DFT results

Formula  Symmetry  Case  Method  Remark  Maximum zone-center phonon frequency (no LO-TO splitting) [cm^-1]  experiment
LiY2AuO2Te2  P-4m2, tetragonal  -  MACE-MPA-0 (machine-learned potential)  without LO-TO splitting  423  -
Y2InCu3O6  C2/m, monoclinic  at 8 GPa  r2SCAN  without LO-TO splitting  719  -
Mo3S4Se2  P3m1, trigonal  on the lattice of Zr3S4Se2  r2SCAN+rVV10  without LO-TO splitting  289  -
K4ZnSb2  R-3m  +1% biaxial strain in the (10-10) plane  PBEsol  without LO-TO splitting  278  -
ZrRu3C  Pm-3m, cubic  -  PBEsol  without LO-TO splitting  542  -
V2MoRh  P4/mmm, tetragonal  -  PBEsol  without LO-TO splitting  282  -
Pd2Tl3  P-3m1, trigonal  -  LDA  without LO-TO splitting  155  -
Hf3ZrO8  P-43m  -  PBEsol  without LO-TO splitting  714  -
Ta5Al  Cmmm, orthorhombic  -  PBEsol  without LO-TO splitting  297  -
MoPt2Al  P4/mmm, tetragonal  -  EAM (force field)  without LO-TO splitting  270  -
HfZrSnSe6  P312, trigonal  -1.5% biaxial strain in the (0001) plane  PET-OMat-S+D3(BJ) (machine-learned potential)  without LO-TO splitting  243  -
Fe2CoIr6  P-31m, trigonal  +4.5% biaxial strain in the (0001) plane, other dimensions held  r2SCAN  without LO-TO splitting  259  -
Ti2PtPdGa2  P-6m2, hexagonal  at 16 GPa  r2SCAN  without LO-TO splitting  341  -
Rh2CuAl  Fm-3m, cubic  -  r2SCAN  without LO-TO splitting  306  -
BaAu2O2  I41/amd, tetragonal  -  PET-OMat-S (machine-learned potential)  without LO-TO splitting  526  -
Zn3HgS4  Cmmm  -  PET-OMat-S (machine-learned potential)  without LO-TO splitting  298  -
AgO2F6  P-1  at 1 GPa  rVV10  doubtful: the cell may not be fully relaxed; without LO-TO splitting  1663  -
KSc2NbO6  R3, rhombohedral  -  MACE-MPA-0 (machine-learned potential)  without LO-TO splitting  662  -
Mo3Ir  Pm-3n  -1% uniaxial strain along [111]  PBEsol  without LO-TO splitting  288  -
TiTaC  R3m, rhombohedral  -  SevenNet-l3i5 (machine-learned potential)  without LO-TO splitting  593  -
MgNi2In  P4/mmm, tetragonal  -  PET-OMat-S (machine-learned potential)  without LO-TO splitting  290  -
BeCu2  I4/mmm, tetragonal  -  PET-OMat-S (machine-learned potential)  without LO-TO splitting  451  -
Ta3C2S  P63/mmc, hexagonal  -  MACE-MPA-0 (machine-learned potential)  without LO-TO splitting  555  -
Sc5BN6  P2/m, monoclinic  -  r2SCAN  without LO-TO splitting  723  -
PdAl2  Fm-3m, cubic  -  PET-OMAD-S (machine-learned potential)  without LO-TO splitting  278  -
Yb2BiTe  R-3m, rhombohedral  -  HSE06  without LO-TO splitting  116  -
InAlPAs  Pmm2, orthorhombic  -  PBEsol  without LO-TO splitting  399  -
TiO2 (titanium dioxide)  I4/mmm, tetragonal  -  HSE06  without LO-TO splitting  1028  TiO2 (rutile, P42/mnm): highest zone-centre phonon = 826 cm⁻¹ (Raman)
In3AlAsSb3  P3m1, trigonal  -  PBEsol  without LO-TO splitting  307  -
LuScAu2O6  P2/m, monoclinic  +1.5% biaxial strain in the (100) plane  PBEsol  without LO-TO splitting  745  -
MgAt2  P42/nmc, tetragonal  -  r2SCAN+D3(BJ)  without LO-TO splitting  303  -
Zr2RuN3  P-3m1, trigonal  -  PBEsol  without LO-TO splitting  589  -